Calculated properties

At the r2SCAN level, Ba2PrNbO6 [P21/c] (remark: 4f moments left out) shows a net moment of 0.00 μB per atom.
According to r2SCAN linear response, LiV2F6 [P-31c, #163] (transition: Curie) has a magnon bandwidth by linear response of 83 meV and a spin-wave stiffness by linear response of 90 meV Å².
According to PBEsol, K2CoH7 [P63mc, #186] has a volume of 11.6 Å³ per atom.
At the r2SCAN+rVV10 level, LaTiF7 [Pmmn, #59] shows a volume of 12.6 Å³ per atom.
According to PBEsol, RhIrO4 [P-421m, #113] has a volume of 10.4 Å³ per atom.
At the HSE06 level, K2S3O10 [C2] shows a calculated band gap of 6.90 eV.
At the r2SCAN level, EuRuIrAs2 [P4/nmm] shows an energy of formation of -0.74 eV per atom.
According to r2SCAN+rVV10, Cs2CdI4 [I-42m, #121] has an energy above competing phases of 32 meV/atom.
At the r2SCAN level, EuMgSi [Pnma, #62] shows a largest atomic moment of 6.83 μB, a magnetisation of 1.14 T, a size of the spin polarisation at Fermi level of 100 % and a lead of parallel spins over the best other order of 23 meV per magnetic atom. Experimentally, it has an ordered moment of 6.74 μB (for Eu, 5.5 K, neutron powder diffraction) and a saturation moment per atom of 2.3 μB (powder, 3 K, vibrating sample magnetometry).
According to r2SCAN, FrCsSe2 [Imm2, #44] has a net moment of 0.00 μB per atom.
According to r2SCAN+rVV10, K2HfI6 [C2/m, #12] has an energy of formation of -1.34 eV per atom.
According to r2SCAN+rVV10, LaMnSnF [P4/nmm, #129] has a density of 6.62 g/cm³, an energy above competing phases of 24 meV/atom, a cohesive energy of 4.87 eV/atom and a states at Fermi level of 0.03 per eV per atom.